Calculated properties

Crystal & Space group & Case & observed & Theory & Remark & Result \\
\hline
NaLi3H8N4 & C2 & - & - & PET-MAD-S 1.6+D3(BJ) (machine-learned potential) & without LO-TO splitting & top zone-centre optical mode 3498 cm^-1 \\
TaWMo2P4 & Pmm2 & -0.8% biaxial strain in the (001) plane & - & MS2 & - & calculated electronic band gap 0.00 eV \\
trigonal WSSe & #164 & +0.75% strain applied along the [11-20] axis & WSSe (Janus 2H-type monolayer, P3m1): highest zone-centre phonon = 420 cm⁻¹ (monolayer, 298 K, Raman) & GFN1-xTB (tight binding) & without LO-TO splitting & top zone-centre optical mode 424 cm^-1 \\
rhombohedral Li2TaNbO6 & #146 & ordering with R3 symmetry, 100% of pairs unlike & - & GGA-PBEsol & - & average volume per atom 10.5 A^3/atom \\
Mg3ZnO4 & P4/mmm & - & - & GW (G0W0@PBE) & - & calculated electronic band gap 4.35 eV \\
CdNi2Cl6 & - & sheet, on the lattice of MnNi2Cl6 & - & GGA-PBEsol & - & ionization potential (IP) 6.52 eV \\
monoclinic SnSiO4 & #5 & (100)-plane biaxial strain: -1.5% & - & GGA-PBE & - & total energy per atom referenced to zero strain 1.816 meV/atom; average in-plane stress (tensile positive) -0.767 GPa \\
tetragonal SbAlO3 & #99 & cell parameters taken from SbFeO3 & - & vdW-DF-cx & - & calculated electronic band gap 1.04 eV \\
rhombohedral ScGaAl2O6 & #146 & ordering with R3 symmetry, 50% of pairs unlike & - & GGA-PBE & doubtful: it includes the strain energy of another functional's geometry & energy relative to the R3 ordering with 100% unlike pairs 7.387 meV/atom \\
hexagonal WS3 & #191 & - & - & GGA-PBEsol & - & average DOS within approximately ±0.4 eV of the Fermi level 0.518 states/eV per atom \\
hexagonal Ba6AgIn & #187 & - & - & GGA-PBEsol & - & average volume per atom 40.7 A^3/atom \\
hexagonal HfN & #194 & at 5 GPa, starting from the P63/mmc structure & - & r²SCAN & - & average DOS within approximately ±0.2 eV of the Fermi level 0.239 states/eV per atom \\
trigonal WRu2 & #164 & cell parameters taken from WMo2 & - & GGA-PBE & without LO-TO splitting & top zone-centre optical mode 194 cm^-1 \\
hexagonal InAlCO & #186 & - & - & GGA-PBEsol & - & unit cell dimension a 3.291 angstrom; c 10.49 angstrom; density ρ 5.731 g/cc; average nearest-neighbour interatomic distance 1.978 angstrom \\
rhombohedral VNb2TaC4 & #160 & +1.5% strain applied along the [0001] axis & - & GGA-PBE & - & calculated electronic band gap 0.00 eV \\
trigonal In2AlN3 & #164 & under 8 GPa pressure & - & GGA-PBE & - & unit cell dimension a 3.136 angstrom; c 7.777 angstrom; density ρ 7.485 g/cc; average nearest-neighbour interatomic distance 2.193 angstrom; shortest center-to-vertex distance in the Al coordination polyhedron 2.111 angstrom; distance from Al to its farthest first-shell neighbor 2.111 angstrom \\
trigonal HfSiC2 & #156 & - & - & GGA-PBEsol & without LO-TO splitting & top zone-centre optical mode 855 cm^-1 \\
half-Heusler NbCoSb & F-43m & +0.8% biaxial strain in the (001) plane & - & GGA-PBEsol & - & lowest zone-centre optic mode frequency (negative when imaginary) 189.9 cm^-1 \\
rhombohedral CuMgSe2 & #160 & +2% strain applied along the [0001] axis & - & r²SCAN & - & average DOS within approximately ±0.2 eV of the Fermi level 0.567 states/eV per atom; average vF 3.543 10⁵ m/s \\
GeSi5N8 & Pm & +2% uniaxial strain along [010] & - & GFN1-xTB (tight binding) & - & total energy per atom referenced to zero strain 4.321 meV/atom; uniaxial normal stress (compression negative) 6.014 GPa \\
WMoO6 & Pmm2 & - & - & r²SCAN & - & calculated electronic band gap 0.37 eV \\
monoclinic SiC & #8 & - & SiC (hexagonal, P63mc): density = 3.2 g/cm³ (300 K) & r²SCAN & - & unit cell dimension a 10.88 angstrom; cell parameter along the b axis 2.819 angstrom; c 4.516 angstrom; density ρ 3.163 g/cc; average nearest-neighbour interatomic distance 1.749 angstrom; lattice angle β of the conventional cell 114.2 degrees \\
trigonal MnCuTe2 & #164 & cell parameters taken from MnFeTe2 & - & r²SCAN & - & magnetic moment 1.02 Bohr magnetons per atom \\
monoclinic Sn8S7Se & #10 & - & - & vdW-DF-cx & - & average volume per atom 24.9 A^3/atom \\